Simulation summary

When imiterite (Ag2HgS2) (P21/c) is calculated with r²SCAN+D4, the volume is 20 Å³/atom. Experiment gives it a volume of 20.34 Å³/atom (diffraction). We ran r²SCAN with spin-orbit coupling on STl (C2) and found that its Rashba coefficient of the conduction edge in r2SCAN is 0.60 eV Å, its share of the conduction edge's spins on one axis in r2SCAN is 84 %, its overall share of the conduction edge's spins on one axis in r2SCAN is 83 % and its valley splitting of the valence edge in r2SCAN is 0.000 meV. When Gd2MnO5Rb (P4/mbm) is calculated with DFT-PBE, the largest atomic moment is 6.78 μB, the magnetisation is 0.91 T and the lead of parallel spins over the best other order is -21 meV per magnetic atom. We ran r²SCANh on Ba4PbO5 (I4) and found that its calculated band gap is 3.3 eV. When CsPF6 (R-3) is calculated with r²SCAN+rVV10, the net magnetic moment is 0.0 μB/atom. When Cl3Hg2K (P4/nmm) is calculated with DFT-HSE06, the calculated band gap is 1.8 eV. We ran DFT-r2SCAN on As2MgMn2 (P4_2/nmc) and found that its density is 4.34 g/cm³, its energy above competing phases is -16 meV/atom and its cohesive energy is 3.34 eV/atom. When marcasite LiO2 (Pnnm) is calculated with r²SCANh, the calculated least direct gap is 1.93 eV and the density is 2.38 g/cm³. When CaN (C2/m) is calculated with DFT-HSE06, the calculated band gap is 1.3 eV. When RhS6Sn2Tl (C2/m) is calculated with DFT-HSE06, the calculated band gap is 1.7 eV. When SrReN3 (C2/c) is calculated with DFT-PBE, the density is 6.00 g/cm³, the energy above competing phases is -114 meV/atom and the cohesive energy is 5.59 eV/atom. When O4TaV (Cmmm) is calculated with DFT-r2SCAN, the formation energy is -2.9 eV/atom. We ran DFT-PBE on Au3RbSe2 (P-3m1) and found that its volume is 32 Å³/atom. When it is measured, the volume is 28.17 Å³/atom (diffraction). When HfZrFe4 (F-43m) (transition: Curie) is calculated with PBE force theorem, Monte Carlo, the Curie temperature by the force theorem is 875 K. We ran r²SCAN+D4 on NbSe2 (P-3m1) and found that its density is 6.14 g/cm³, its energy above competing phases is 52 meV/atom and its states at Fermi level is 0.59 per eV per atom. In the lab, NbSe2 (P63/mmc) shows a density of 6.3 g/cm³. We ran r²SCAN+rVV10 on SrNi4Sn2 (I4/mcm) and found that its calculated band gap is 0.0 eV. When Au4Ho (Pmm2) is calculated with DFT-PBE, the density is 16.23 g/cm³ and the states at Fermi level is 0.30 per eV per atom. We ran DFT-PBE on CuFeSe2 (P-42m) and found that its largest atomic moment is 3.01 μB, its magnetisation is 0.00 T, its size of the spin polarisation at Fermi level is 0.0 % and its lead of parallel spins over the best other order is -416 meV per magnetic atom. We ran DFT-r2SCAN on AsCrO6V (P312) and found that its net magnetic moment is 0.0 μB/atom. When Br2InK (Pnma) (gap: G0W0, wavelength: 589, thickness: 500) is calculated with G0W0 from r²SCAN, the calculated band gap by G0W0 to which the spectrum is moved is 4.12 eV. When B2CaIr2 (Fddd) is calculated with DFT-PBE, the bulk modulus is 176 GPa. We ran r²SCAN+rVV10 on HKMnO (I2_12_12_1) and found that its volume is 15 Å³/atom. When Cs2AgMnCl6 (Fm-3m) is calculated with r²SCAN+rVV10, the largest atomic moment is 3.92 μB, the magnetisation is 0.18 T, the size of the spin polarisation at Fermi level is 100 % and the lead of parallel spins over the best other order is 68 meV per magnetic atom. We ran DFT-r2SCAN on K2O2Pb (Cm) and found that its density is 4.66 g/cm³, its energy above competing phases is 57 meV/atom and its cohesive energy is 3.39 eV/atom. We ran DFT-PBE on TeZn (P-43m) and found that its formation energy is -0.4 eV/atom. In experiments on TeZn (F-43m), the formation enthalpy is -28.1 kcal/mol (298 K). We ran r²SCAN+U on MgNiO2 (P4/mmm) and found that its largest atomic moment is 1.65 μB, its magnetisation is 0.00 T and its lead of parallel spins over the best other order is -129 meV per magnetic atom. We ran DFT-PBE on B4S4V5 (C2/m) and found that its bulk modulus is 146 GPa. We ran DFT-r2SCAN on Bi2CaNi2Zr (P-4m2) and found that its formation energy is -0.6 eV/atom. When BO4V (I-4) is calculated with DFT-r2SCAN, the calculated least direct gap is 3.30 eV. When CsHg4P3 (P4/mmm) is calculated with r²SCAN+rVV10, the bulk modulus is 35 GPa. We ran r²SCANh on ordered Mg0.5Zn0.5S (Pna2_1) and found that its net magnetic moment is 0.0 μB/atom. We ran r²SCAN+rVV10 on montroydite (HgO) and found that its density is 11.22 g/cm³, its energy above competing phases is -417 meV/atom and its cohesive energy is 2.24 eV/atom. When HgO (Pnma) is measured, the density is 11.14 g/cm³ (298 K) and the cohesive energy is 400 kJ/mol, or 2.07 eV per atom (heats of formation).